First-principles data

Formula	Space group	Case	Theory	Result	lab value
TiWO5	Pmn21	-	PBE	ρ 5.458 g/cc; ⟨d$_{NN}$⟩ 1.817 Å; unit-cell parameter a 3.814 Å; b-axis length 3.918 Å; cell parameter along the c axis 12.69 Å; average distance from the Ti site to its 5 nearest neighbors 1.981 Å	-
ordered Cd$_{0.5}$Zn$_{0.5}$Se	P6$_3$mc	-	PBE	ρ 5.222 g/cc; ⟨d$_{NN}$⟩ 2.536 Å; unit-cell parameter a 4.214 Å; cell parameter along the c axis 13.88 Å; average distance from the Se site to its 4 nearest neighbors 2.591 Å	-
Mg$_2$MoB$_6$	P6/mmm	-	PBEsol	ρ 4.227 g/cc; ⟨d$_{NN}$⟩ 1.971 Å; unit-cell parameter a 3.014 Å; cell parameter along the c axis 10.46 Å; average distance from the Mo site to its 12 nearest neighbors 2.407 Å	-
TaNiSi	F$\bar{4}$3m	-	PBEsol	ρ 10.07 g/cc; ⟨d$_{NN}$⟩ 2.430 Å; unit-cell parameter a 5.611 Å; average distance from the Ta site to its 4 nearest neighbors 2.430 Å	-
GaSb$_3$N$_4$	P$\bar{4}$3m	-	PBE	ρ 5.950 g/cc; ⟨d$_{NN}$⟩ 2.137 Å; unit-cell parameter a 5.156 Å; average distance from the Sb site to its 4 nearest neighbors 2.305 Å	-
fcc YH$_3$	-	+1.2% biaxial strain in the (001) plane	PBEsol	ρ 4.591 g/cc; ⟨d$_{NN}$⟩ 2.211 Å; minimum first-shell distance around H 2.211 Å; maximum distance from H to its first-shell neighbors 2.211 Å; (001) out-of-plane strain -2.150 %	unstrained YH3 (hexagonal, P-3c1): density 3.946 g/cm³
InGaO3	R32	-	PBEsol	ρ 6.907 g/cc; ⟨d$_{NN}$⟩ 2.029 Å; unit-cell parameter a 5.280 Å; cell parameter along the c axis 13.90 Å; average distance from the Ga site to its 6 nearest neighbors 2.025 Å	-
Sc2Sb2S3Te3	Cm	-	PBE+D3(BJ)	ρ 5.061 g/cc; ⟨d$_{NN}$⟩ 2.657 Å; unit-cell parameter a 19.59 Å; b-axis length 3.924 Å; cell parameter along the c axis 7.022 Å; ∠(a, c) of the conventional cell 99.02 °	-
Zn$_4$HfSiO$_8$	I$\bar{4}$	-	r2SCAN	ρ 5.689 g/cc; ⟨d$_{NN}$⟩ 1.832 Å; unit-cell parameter a 7.154 Å; cell parameter along the c axis 6.799 Å; average distance from the Hf site to its 4 nearest neighbors 1.932 Å	-
zincblende AlP	F$\bar{4}$3m	-1.2% biaxial strain in the (110) plane	PBE	ρ 2.337 g/cc; ⟨d$_{NN}$⟩ 2.368 Å; minimum first-shell distance around Al 2.368 Å; maximum distance from Al to its first-shell neighbors 2.380 Å; (110) out-of-plane strain 0.777 %	unstrained AlP (sphalerite, F-43m): density 2.36 g/cm³ (X-ray density)
Li$_3$Pb	Fm$\bar{3}$m	-	PBEsol	ρ 5.234 g/cc; ⟨d$_{NN}$⟩ 2.864 Å; unit-cell parameter a 6.614 Å; average distance from the Pb site to its 8 nearest neighbors 2.864 Å	density 5.06 g/cm³ (β-Li3Bi type, X-ray density, X-ray diffraction), a = 6.687 Å (295 K, X-ray diffraction)
Ca$_4$PSbO	I4mm	-	PBEsol	ρ 3.365 g/cc; ⟨d$_{NN}$⟩ 2.565 Å; unit-cell parameter a 4.523 Å; cell parameter along the c axis 15.87 Å; average distance from the P site to its 9 nearest neighbors 3.100 Å	-